GFN1-xTB (tight binding) predicts that rhombohedral ordered Si0.5Ge0.5 (R-3m) (under uniaxial strain of +0.5% in the [0001] direction) has a volume of 23.2 Å³/atom.

GFN1-xTB (tight binding) gives tetragonal Bi2SnTe4 (I-4m2) a volume of 30.3 Å³/atom.

PET-OMat-S+D3(BJ) (machine-learned potential) gives orthorhombic SrH4O3 (Pmc21) a volume of 9.4 Å³/atom.

PET-MAD-S 1.6 (machine-learned potential) gives monoclinic ordered In0.75Al0.25N (Pm) (under uniaxial strain of -0.75% in the [010] direction) a volume of 14.1 Å³/atom.

r²SCAN predicts that CdAs2 (I4122) (+3% biaxial strain in the (001) plane) has a volume of 26.3 Å³/atom.

r²SCAN+rVV10 gives Pb5C4Ge (P3m1) a volume of 20.7 Å³/atom.

RPBE predicts that trigonal GaIn5As5Sb (P3m1) has a volume of 30.8 Å³/atom.

PBE+D3(BJ) predicts that W3S5Se (Cm) (+2% biaxial strain in the (001) plane) has a volume of 18.4 Å³/atom.

LDA gives cubic NbW (Pm-3m) (at 8 GPa) a volume of 15.6 Å³/atom.

PET-OMAD-S (machine-learned potential) predicts that CaHg2Bi2 (P-3m1) has a volume of 29.5 Å³/atom.

MACE-MPA-0 (machine-learned potential) gives tetragonal In3Au (P4/mmm) (remark: doubtful: it relaxed to a cell whose proportions differ from the given one's by over 8%) a volume of 24.6 Å³/atom.

MACE-MPA-0 (machine-learned potential) gives hexagonal Ga2Y (P6/mmm) a volume of 21.2 Å³/atom. Measurements on it find a volume of 21.10 Å³/atom (diffraction).